Cs3RbS2 (#115); hybrid DFT (HSE06); computed Eg (direct) 2.839 eV; mh* (harmonic average over directions) 2.127 m_e
MgPb3Se4 (#215); GW (G0W0@r2SCAN); computed Eg (direct) 1.625 eV
CdI2 (#166); evGW@r2SCAN; computed Eg (direct) 4.081 eV; vs measured: CdI2 (P63mc): smallest direct gap = 3.8 eV (at an unstated temperature, by optical reflectivity, on a single crystal)
ScSbGa2O6 (R3); DFT (r2SCAN); computed Eg (direct) 3.150 eV
PbTe (#194); DFT (r2SCAN); computed Eg (direct) 0.481 eV; vs measured: PbTe (rocksalt, Fm-3m): smallest direct gap = 0.32 eV (300 K, direct)
In2Al4PSb5 (#8); TASK; computed Eg (direct) 1.181 eV
Cs3K2AgSb2 (#166), -2.4% (10-10) biaxial strain; evGW0@PBEsol; computed Eg (direct) 2.333 eV
Cd3Sn4GeO8 (#6), 3 GPa; MS-PBEl (remark: doubtful: the gap is so narrow that the bands may be crossed or inverted); computed Eg (direct) 0.636 eV